DFT results

AlAs, film, in (10-10) orientation,, about 14 Å thick, with N for the outermost As; DFT-LDA; calculated VBM–CBM gap: 0.82 eV
MgGeO3 [R32]; GGA-PBEsol; calculated VBM–CBM gap: 2.98 eV; vs experimental value: MgGeO3 (Pbca): optical gap 5.68 eV (polycrystal, 295 K, diffuse reflectance)
AuScSSe [P3m1], nanosheet, 1 layer; DFT-LDA; calculated VBM–CBM gap: 0.19 eV
ordered InTe0.25Se0.25S0.5 [Pm]; DFT-LDA; calculated VBM–CBM gap: 0.38 eV
GaAl2P3 [Imm2], (100) surface, 3.9 Å film; r²SCAN; calculated VBM–CBM gap: 2.48 eV
Mg2Ge, film, in (111) orientation,, about 11 Å thick, with Ca for the outermost Mg; rSCAN (remark: doubtful: so small a gap may close between the k-points); calculated VBM–CBM gap: 0.02 eV
zinc-blende InP [F-43m], (110) surface, 4.2 Å film; HSE06@PBE; calculated VBM–CBM gap: 2.38 eV; vs experimental value: bulk InP (zincblende, F-43m): band gap 1.34 eV (300 K, direct)
PdAu3 [Fm-3m]; MS2; calculated VBM–CBM gap: 0.00 eV
LiInO2 [I41/amd], (001) surface, 7.1 Å film; HSE06@PBE; calculated VBM–CBM gap: 2.31 eV; vs experimental value: bulk LiInO2 (tetragonal, I41/amd): band gap 4.0 eV (powder, UV-vis diffuse reflectance)
ordered Ga0.5Al0.5P0.5Sb0.5 [R3m], (11-20) surface, 8.3 Å film; WC; calculated VBM–CBM gap: 0.95 eV
SiGe7 [P-43m]; HSE06@PBE; calculated VBM–CBM gap: 0.78 eV
zinc-blende SiC, (110) surface, 9.3 Å film, hydrogen-capped; PBE0@PBE; calculated VBM–CBM gap: 3.61 eV; vs experimental value: bulk SiC (3C, F-43m): band gap 2.39 eV
CuAu-ordered Ga0.5Al0.5N; HSE06@PBE; calculated VBM–CBM gap: 3.95 eV
alpha-NaS, (10-10) surface, 4.4 Å film; HSE06@PBE; calculated VBM–CBM gap: 2.25 eV
LiPO2H2 [C2/m]; HSE06@PBE; calculated VBM–CBM gap: 6.76 eV
CdSnSbBi [R3m], (11-20) surface, 4.7 Å film; GGA-PBEsol; calculated VBM–CBM gap: 0.56 eV